Computed values

According to r2SCANh, PbZrO4 (I41/a) has a formation energy of -2.31 eV per atom.
According to DFT (r2SCAN), layered perovskite K2La2O10Ti3 has a mass density of 4.89 g/cm3, a formation energy with respect to competing phases of -5 meV/atom and a cohesive energy per atom of 6.38 eV per atom.
According to DFT (r2SCAN), tetragonal B4Co4Zr (P4_2/n, No. 86) has a V/N of 9.2 Å³ per atom.
According to r2SCAN, from the optical spectrum, rhombohedral Nb2TaTe8V (R3m, No. 160) has a free-carrier plasma frequency ω_p of 1.22 eV.
According to DFT (r2SCAN), BaTiTeO6 (P312) has a mass density of 4.98 g/cm3, a formation energy with respect to competing phases of -45 meV/atom and a cohesive energy per atom of 5.35 eV per atom.
According to DFT (r2SCAN), tetragonal Br4CuTl2 (P4/mmm, No. 123) has a mass density of 5.40 g/cm3, a formation energy with respect to competing phases of 13 meV/atom and a cohesive energy per atom of 2.65 eV per atom.
According to r2SCANh, RaTi5O11 (P21/c) has a net spin moment of 0.00 μ_B/atom.
At the Boltzmann equation in PET-MAD, on a structure that the potential relaxed and DFT didn't, with W's mass set to 92.9 level, ZnWO4 (P2/c) (temperature: 300, mass of: W, mass: 92.9) shows an average κ_L at room temperature (MLIP, BTE, one element's mass modified) of 3.78 W m⁻¹ K⁻¹, a κ_L along the highest-κ_L direction with one element's mass modified (BTE, MLIP, 300 K) of 5.70 W m⁻¹ K⁻¹, a smallest principal value of the MLIP-based BTE lattice thermal conductivity tensor at room temperature with the mass of one element artificially altered of 2.19 W m⁻¹ K⁻¹, a ratio of κ_ph along the most conductive direction to that along the least conductive at room temperature with one element assigned a different mass (Boltzmann transport, ML force field) of 2.61, an average isotopically pure lattice thermal conductivity at room temperature (BTE, machine-learning potential, atomic mass of one element changed) of 3.80 W m⁻¹ K⁻¹ and a mean relative phonon linewidth at room temperature (BTE, machine-learning potential, one element's mass changed) of 3.33 %.
At the r2SCANh level, thortveitite-type As2Mg2O7 shows a calculated band-gap energy of 5.39 eV.
At the hybrid DFT (HSE06) level, rutile GeO2 (P42/mnm) shows a calculated smallest valence-to-conduction band separation at the same k-point of 3.65 eV. As measured, it has a band gap of 4.6 eV (rutile, single crystal, spectroscopic ellipsometry).
According to PBEsol against the same mixture relaxed again, hexagonal BCSc (P6_3/mmc, No. 194) (compare: mixture) has a formation energy with respect to competing phases (PBEsol) of -37 meV/atom.
According to DFT (r2SCAN), the (102) face of tetragonal AlGaTe4Zn (I-4, No. 82) has a γ_surf of 0.42 J m-2.
According to DFT (r2SCAN), Sc4GeSe3 (I4/mmm) has a middle principal plasma frequency normalised by the highest of 1, a solar absorptance of a flat surface of 57 %, a visible light transmittance of a film 200 nm thick of 0.00 %, a localized surface plasmon resonance quality factor −ε_1/ε_2 at 555 nm of 0.00, a 555 nm reflectivity of 35 % and a variation of reflectance R with polarisation at 555 nm of 2 points.
At the hybrid DFT (HSE06) level, MgAl10GeN12 (P-42m) shows a calculated band-gap energy of 4.53 eV.
According to DFT (r2SCAN), orthorhombic CoNbV (Cmcm, No. 63) has a calculated band-gap energy of 0.00 eV.
At the hybrid DFT (HSE06) level, rhombohedral InSnTe (R-3m, No. 166) shows a calculated band-gap energy of 0.35 eV.